Task: estimate the HSE06 result for Zn<sub>3</sub>Sr<sub>2</sub>As<sub>2</sub>O<sub>2</sub> [I4/mmm, no. 139].
Answer: calculated smallest direct gap 1.54 eV

Q: What does HSE06 give for BaSnB<sub>2</sub>O<sub>6</sub> [R-3, no. 148]?
A: The calculated smallest direct gap is 6.02 eV, the ρ is 4.81 g/cm3 and the E<sub>hull</sub> (compound itself excluded from the hull) is -17 meV atom⁻¹.

Q: What does HSE06 give for SnGe<sub>4</sub>O<sub>9</sub> [C2, no. 5]?
A: The calculated smallest direct gap is 4.76 eV and the calculated fundamental gap including spin–orbit effects is 4.63 eV.

Q: What does HSE06 give for TaON [C2/m]?
A: The calculated smallest direct gap is 3.64 eV.
Experiment gives TaON (C2/m) a smallest direct gap of 2.59 eV (powder, optical).

Q: What does HSE06 give for ordered AuInTe<sub>0.5</sub>S<sub>1.5</sub> [C2, no. 5]?
A: The calculated smallest direct gap is 1.92 eV and the calculated fundamental gap including spin–orbit effects is 1.68 eV.

Task: estimate the HSE06 result for yttrium scandate [Pnma, no. 62].
Answer: calculated smallest direct gap 6.37 eV, calculated fundamental gap including spin–orbit effects 6.37 eV, ρ 4.95 g/cm3 and E<sub>hull</sub> (compound itself excluded from the hull) 30 meV atom⁻¹
When it is measured, the density is 4.931 g/cm³ (perovskite, from unit-cell volume). When YScO3 (phase not stated) is measured, the band gap is 5.8 eV (film, co-sputtered on Ge).

Task: estimate the HSE06 result for Ag<sub>2</sub>KAsSe<sub>4</sub> [I222, no. 23].
Answer: calculated smallest direct gap 0.47 eV

Task: estimate the HSE06 result for MgSb4Te7 [P-3m1].
Answer: calculated smallest direct gap 0.58 eV and calculated fundamental gap including spin–orbit effects 0.12 eV

Task: estimate the HSE06+D3 result for stannite Ag2CdGeSe4 [I-42m].
Answer: calculated smallest direct gap 0.96 eV, calculated fundamental gap including spin–orbit effects 0.87 eV, ρ 5.86 g/cm3 and E<sub>hull</sub> (compound itself excluded from the hull) 20 meV atom⁻¹

Task: estimate the HSE06 result for kesterite ZnAg<sub>2</sub>SiS<sub>4</sub>.
Answer: calculated smallest direct gap 2.98 eV and calculated fundamental gap including spin–orbit effects 2.82 eV
Measurements on ZnAg2SiS4 (Pc) find an optical gap of 3.28 eV (at an unstated temperature, by diffuse reflectance spectroscopy). Measurements on ZnAg2SiS4 (Pc) find an optical gap of 3.28 eV.

Q: What does HSE06 give for CuLuO<sub>3</sub> [Pnma, no. 62]?
A: The calculated smallest direct gap is 1.83 eV, the ρ is 8.66 g/cm3 and the E<sub>hull</sub> (compound itself excluded from the hull) is 122 meV atom⁻¹.

Task: estimate the r²SCANh result for low-temperature trivanadium pentoxide.
Answer: calculated smallest direct gap 1.34 eV, ρ 4.74 g/cm3 and E<sub>hull</sub> (compound itself excluded from the hull) -15 meV atom⁻¹
In experiments on it, the optical gap is 0.62 eV (298 K) and the density is 4.72 g/cm³ (low-temperature phase, 298 K, calculated from X-ray cell).

Q: What does HSE06 give for potassium calcium bromide [Cmcm, no. 63]?
A: The calculated smallest direct gap is 5.71 eV.

Task: estimate the HSE06 result for Ba2YCoO5 [P21/c].
Answer: calculated smallest direct gap 3.35 eV, ρ 5.59 g/cm3 and E<sub>hull</sub> (compound itself excluded from the hull) 0 meV atom⁻¹

Task: estimate the r2SCAN result for Zr3GeO8 [I-42m].
Answer: calculated smallest direct gap 4.75 eV

Q: What does HSE06 give for MgGe2O5 [P-1]?
A: The calculated smallest direct gap is 4.81 eV.

Task: estimate the HSE06 result for calcium amide [P2<sub>1</sub>/c, no. 14].
Answer: calculated smallest direct gap 4.42 eV

Q: What does r2SCAN give for SbB<sub>3</sub>O<sub>6</sub> [C2, no. 5]?
A: The calculated smallest direct gap is 4.97 eV.

Q: What does r²SCAN+U+rVV10 give for Ga<sub>2</sub>Mn<sub>3</sub>O<sub>8</sub> [C2/m, no. 12]?
A: The calculated smallest direct gap is 1.66 eV.

Task: estimate the PBE0 result for MgO [Fm-3m].
Answer: calculated smallest direct gap 7.30 eV, ρ 3.61 g/cm3 and E<sub>hull</sub> (compound itself excluded from the hull) -1512 meV atom⁻¹
As measured, MgO (Fm-3m) has a band gap of 7.8 eV and a density of 3.56 g/cm³ (periclase, synthetic).

Q: What does HSE06 give for PbAu2F8 [I422]?
A: The calculated smallest direct gap is 4.20 eV.

Q: What does HSE06 give for Ta<sub>3</sub>YO<sub>9</sub> [P2<sub>1</sub>/m, no. 11]?
A: The calculated smallest direct gap is 5.09 eV.

Task: estimate the HSE06 result for CdTl<sub>2</sub>GeSe<sub>4</sub> [I-42m, no. 121].
Answer: calculated smallest direct gap 1.12 eV and calculated fundamental gap including spin–orbit effects 0.90 eV
Experimentally, it has a band gap of 1.71 eV (tetragonal).

Task: estimate the HSE06 result for AlSiTe [R-3m, no. 166].
Answer: calculated smallest direct gap 1.98 eV and calculated fundamental gap including spin–orbit effects 1.61 eV